[HSE] Y2MoO5 (space group Pnma, no. 62): formation energy = -3.0 eV/atom
[HSE] Sc2Ti2O7 (space group C2/m, no. 12): formation energy = -3.5 eV/atom
[r²SCAN] Mg2ZrIr3 (space group Cmmm), (100) surface: work function = 4.4 eV
[r²SCAN] FeNiSi (space group Pnma, no. 62): density = 6.93 g/cm³, energy above competing phases = 32 meV/atom, cohesive energy = 5.02 eV/atom, states at Fermi level = 0.33 per eV per atom
[RPBE] Ti3NbN4 (100) (space group Pm-3m, no. 221): adsorption energy of H by RPBE = 0.02 eV
[r²SCAN] Zr6ZnGa (space group Pm-3) (remark: −1.36 eV on another face): adsorption energy of H by r2SCAN = -1.16 eV
[r²SCAN] YZr2S3 (space group Immm, no. 71): density = 5.32 g/cm³, cohesive energy = 5.85 eV/atom, states at Fermi level = 0.447 per eV per atom
[r²SCAN+rVV10] Hf3Si2 (space group P4/mbm, no. 127): bulk modulus = 152 GPa
[HSE] Sr3Ga3TaSi2O14 (space group P321, no. 150): calculated least direct gap = 5.90 eV, calculated band gap with spin-orbit coupling = 5.81 eV
[the study of a defect in HSE06 (in r²SCAN's lattice)] HoTa3O9 (space group P21/m, no. 11), Cl_{i} defect (remark: 4f levels left out): defect's donor level by HSE06, below the conduction-band bottom = 2.23 eV, defect's acceptor level by HSE06, above the valence-band top = 2.72 eV, defect's deepest level by HSE06, from the nearer band edge = 2.23 eV
[an estimate of Ce³⁺'s light (r²SCAN+U ΔSCF and a learned potential's force constants)] CaAlF5 (space group P21/c, no. 14): estimated Stokes shift of Ce³⁺ = 0.20 eV, estimated width of each of Ce³⁺'s two emission bands at 300 K = 181 meV
[PBE0] Lu12CoTa3O28 (space group C2, no. 5) (remark: the magnetic order is undecided): largest atomic moment = 0.79 μB, magnetisation = 0.04 T